1. HfK$_{2}$O$_{3}$ (Cmc2$_{1}$): r2SCAN+rVV10 formation energy per atom -2.76 eV atom⁻¹
2. NaTe$_{2}$O$_{6}$ (P2): r²SCAN net magnetization 0.00 Bohr magnetons per atom
3. Hg$_{3}$B$_{2}$O$_{6}$ (R-3c): r2SCAN+rVV10 averaged effective mass of the heavier carrier type (electron or hole) 3.34 m₀, ratio of the larger to the smaller of the average electron and hole effective masses 2.64
4. YAl2Si2 (P-3m1): anisotropic Eliashberg theory in PBEsol superconducting critical temperature T$_{c}$ (anisotropic Migdal–Eliashberg) 0.0 K
5. VKO$_{2}$F$_{2}$ (P2$_{1}$/m): r2SCAN+rVV10 formation energy per atom -2.87 eV atom⁻¹
6. MgNb2Si2 (P4/mbm): GGA-PBEsol net magnetization 0.00 Bohr magnetons per atom
7. 3C-SiC (F-43m): r²SCAN formation energy per atom -0.30 eV atom⁻¹ [experimental value: formation enthalpy -65.3 kJ/mol (cubic, beta, 298.15 K)]
8. SnLiF$_{3}$ (P4mm): r²SCAN formation energy per atom -2.67 eV atom⁻¹
9. BiSCl (Pnma): r²SCAN formation energy per atom -0.78 eV atom⁻¹ [experimental value: formation enthalpy -207.5 kJ/mol, or -0.7169 eV/atom (powder, 298 K, decomposition pressure measurements)]
10. CaSrBaSeO$_{6}$ (F-43m): r²SCAN average volume per atom 13.3 A^3/atom
11. Hf$_{2}$GeN$_{2}$I$_{4}$ (Amm2): r2SCAN+D4 formation energy per atom -1.17 eV atom⁻¹
12. TlI-type AgCl (Cmcm): r²SCAN average volume per atom 20.4 A^3/atom [experimental value: AgCl (Fm-3m): volume 21.33 Å³/atom (diffraction)]
13. NbSrO$_{2}$N (P4mm): r²SCAN ρ$_{calc}$ 5.36 g/cm3, cohesive energy of the solid 6.27 eV atom⁻¹
14. LuCs$_{2}$F$_{5}$ (Amm2): PBE0 computed smallest direct gap 9.02 eV, ρ$_{calc}$ 5.43 g/cm3
15. VNaO$_{3}$ (R-3): r²SCAN ion-clamped dielectric constant 4.42, lowest zone-centre optical mode frequency 179 cm-1, top of the phonon spectrum at Γ with the LO–TO correction applied 880 cm-1, lowest polar phonon frequency 179 cm-1, static birefringence 2.89
16. Pd3Sc2Te3 (Imm2): r2SCAN+rVV10 low-frequency dielectric constant 17.4